Computed values

| crystal | space group | functional | remark | calculated band-gap energy [eV] | measured |
|---|---|---|---|---|---|
| CuPt-type GaInP2 | - | HSE06 | - | 1.5 | band gap = 1.85 eV (CuPt-ordered, 298 K, ordered alloy, smallest gap observed) |
| Mg3Te2Se | R-3m | HSE06 | - | 1.9 | - |
| rocksalt GeTe | - | HSE06 | - | 0.4 | GeTe (amorphous): optical gap = 0.5 eV (300 K, photon energy where absorption coefficient is 100 cm-1, optical absorption) |
| Er3Ni3Cu | Cmcm | r²SCAN | 4f levels left out | 0.0 | - |
| GaSb2Te4 | R-3m | r²SCAN+rVV10 | - | 0.0 | - |
| Mn2Ra2Sb2O | P6_3/mmc | HSE06 | - | 1.4 | - |
| cubic antiperovskite Mg3SbN | - | HSE06 | - | 1.4 | Mg3SbN (Pm-3m): smallest direct gap = 1.3 eV (film, 295 K, optical absorption onset) |
| 18R-SnSe2 | R-3m | r²SCAN+rVV10 | - | 0.9 | SnSe2 (P-3m1): band gap = 1.02 eV |
| Sn2O3 | R-3 | QSGW | - | 5.2 | - |
| AlS | R-3m | GW (G₀W₀@r²SCAN) | - | 2.5 | - |
| Cu2In2SiS6 | Cc | r²SCAN+rVV10 | - | 0.7 | - |
| In6Se3S2 | P21/m | G0W0 with spin-orbit coupling | - | 0.9 | - |
| ZnTiNb2O8 | P2 | HSE06 | - | 4.1 | - |
| CaFe2O4-type In2SrO4 | - | DD-RSH-CAM with spin-orbit coupling | - | 4.6 | band gap = 3.6 eV (tunnel structure) |
| CuYSb2 | P4/nmm | r²SCAN | - | 0.0 | - |
| NaAs | P2_1/c | HSE06 with spin-orbit coupling | - | 1.2 | - |
| Ca2Hf3O8 | C2/m | DD-RSH-CAM with spin-orbit coupling | - | 7.6 | - |
| BaSr2O3 | Immm | HSE06 | - | 3.9 | - |
| Nb6Mo5Ru | Immm | r²SCAN | - | 0.0 | - |
| Al2(CN2)3 | R-3c | evGW0 | - | 5.8 | - |
| Al2MgO4 | P2_1/m | HSE06 | - | 6.5 | - |
| defect chalcopyrite Al2CdTe4 | I-4 | TASK | - | 3.0 | - |
| ZnCu2SiSe2S2 | C2 | DD-r²SCANH with spin-orbit coupling | - | 2.1 | - |
| CaGa2H2 | P-3m1 | rev-vdW-DF2 | - | 0.0 | - |